DFT results

Compound; Symmetry; observed; Functional; Remark; Top optical phonon [cm⁻¹]
AlInGa4As6; Cm; -; MACE-MPA-0 (machine-learned potential); without LO-TO splitting; 325
wurtzite GaP; P63mc; GaP (F-43m): highest zone-centre phonon = 364.2 cm⁻¹ (far-infrared ellipsometry); PBEsol; without LO-TO splitting; 366